First-principles data

compound & space group & case & functional & remark & result & experimental value \\
\hline
MgCdZn$_{3}$O$_{5}$ & R3m & +3% biaxial strain in the (10-10) plane & SevenNet-l3i5+D3(BJ) (machine-learned potential) & - & volume 13.2 Å³ per atom & - \\
HfZr$_{3}$O$_{8}$ & C222 & - & HSE06@PBE & - & calculated smallest direct gap 6.098 eV & - \\
Cu$_{6}$InAuS$_{4}$ & R$\bar{3}$ & - & DFT-PBEsol & - & energy of formation 0.03 eV per atom & - \\
Ga$_{2}$PAs & Pmn2$_{1}$ & +2% biaxial strain in the (001) plane & MACE-MPA-0 (machine-learned potential) & - & volume 22.6 Å³ per atom & - \\
ZnHgSSe & P3m1 & - & DFT-PBE & doubtful: it includes the strain energy of another functional's geometry & energy of formation -0.41 eV per atom & - \\
AuAg$_{3}$In & R3m & +0.75% biaxial strain in the (0001) plane & DFT-PBEsol & - & calculated band gap 0.00 eV & - \\
Pd$_{8}$Pb$_{3}$Si & P$\bar{6}$m2 & - & SevenNet-0 (machine-learned potential) & - & energy of formation -0.30 eV per atom & - \\
Ga2NAs & R3m & +1.5% uniaxial strain along [1-100], other dimensions held & DFT-PBEsol & - & density of states within about 0.2 eV of the Fermi level 0.136 states/eV per atom & - \\
Cs & Fm$\bar{3}$m & - & DFT-PBE & - & density of states within about 0.2 eV of the Fermi level 0.848 states/eV per atom; mean Fermi velocity 7.080 10⁵ m/s; shear modulus (Hill average) 2.20 GPa; Young's modulus (Hill average) 5.90 GPa; elastic constant C11 7.12 GPa; elastic constant C12 5.53 GPa & Cs (Im-3m): Young's modulus = 1.75 GPa (298 K); Cs (bcc, Im-3m): shear modulus = 0.65 GPa \\
BaCaTi$_{2}$O$_{6}$ & Fm$\bar{3}$m & - & PBE0 & - & calculated smallest direct gap 4.054 eV & - \\
Ti$_{3}$NbCo$_{8}$ & P$\bar{4}$m2 & +1% uniaxial strain along [110] & DFT-PBE & - & density of states within about 0.4 eV of the Fermi level 1.421 states/eV per atom & - \\
RuBi2FeO6 & R3 & - & PET-OMat-S (machine-learned potential) & without LO-TO splitting & top optical phonon 609 cm⁻¹ & - \\
Cu$_{2}$GaAlO$_{4}$ & P$\bar{3}$m1 & - & DFT-PBE & doubtful & hole mass (harmonic mean over directions) 4.285 m_e & - \\
CaPbSe2 & R-3m & - & DFT-PBE & - & mean electron mass 0.21 electron masses & - \\
wurtzite CuCl & - & - & GFN1-xTB (tight binding) & - & calculated smallest direct gap 1.786 eV & CuCl (F-43m): band gap = 3.4 eV \\
diamond (C) & - & +3.6% biaxial strain in the (001) plane & vdW-DF-cx & without LO-TO splitting & top optical phonon 1240 cm⁻¹ & unstrained C (diamond, Fd-3m): highest zone-centre phonon = 1332 cm⁻¹ (single crystal, Raman) \\
HfTiB4 & P6/mmm & +2.4% uniaxial strain along [0001] & DFT-PBEsol & - & volume 9.2 Å³ per atom & - \\
MgSnSSe & R3m & - & DFT-PBEsol & - & energy of formation -0.85 eV per atom & - \\
Ga$_{3}$Se$_{2}$S & - & 2D sheet & AM05 & - & electron affinity 3.81 eV & - \\
HfWN & Cm & - & DFT (LDA) & - & energy of formation -1.09 eV per atom & - \\
Li$_{2}$PbO$_{3}$ & Cmc2$_{1}$ & - & DFT (LDA) & - & mean electron mass 0.44 electron masses & - \\
CaFe2Te4 & Imma & - & AM05 & doubtful: it includes the strain energy of another functional's geometry & energy of formation -0.15 eV per atom & - \\
half-Heusler NiMnSb & F-43m & - & DFT-r2SCAN & - & density of states within about 0.2 eV of the Fermi level 0.246 states/eV per atom; mean Fermi velocity 8.381 10⁵ m/s; spin polarisation near the Fermi level 76.64 %; largest spin moment on one atom 3.782 μB & ordered moment = 3.79 μB (for Mn, at 15 K, by polarised neutron scattering) \\
K3TaNb2O9 & Cm & +1% biaxial strain in the (001) plane & DFT-PBEsol & - & volume 12.9 Å³ per atom & - \\
InGaSn$_{2}$O$_{6}$ & R3 & - & revPBE+D3(BJ) & - & mean electron mass 1.24 electron masses & - \\
HfWN2 & P-6m2 & - & DFT-PBE & - & volume 11.0 Å³ per atom & - \\
zinc-blende ZnTe & - & - & PBE0 & - & calculated smallest direct gap 2.785 eV & band gap = 2.26 eV (298 K) \\
ZrTiN$_{2}$ & P4/mmm & - & PET-OMat-S (machine-learned potential) & - & elastic constant C44 109.7 GPa; Poisson's ratio (Hill average) 0.275; longitudinal speed of sound in a polycrystal 8.312 km/s; transverse speed of sound in a polycrystal 4.629 km/s; elastic Debye temperature 689.6 K & - \\
PbSi$_{7}$C$_{4}$ & P3m1 & - & rev-vdW-DF2 & - & energy of formation 0.14 eV per atom & - \\
CsTlPtCl$_{3}$Br$_{3}$ & R3m & - & PET-MAD-S 1.6 (machine-learned potential) & - & bulk modulus 14 GPa & - \\
Zr3Nb2Al3 & P63/mcm & - & DFT-PBE & doubtful: it includes the strain energy of another functional's geometry & energy of formation -0.37 eV per atom & - \\
Y2Ga2AlInN6 & P1 & -0.75% uniaxial strain along [001] & DFT (LDA) & - & volume 13.3 Å³ per atom & - \\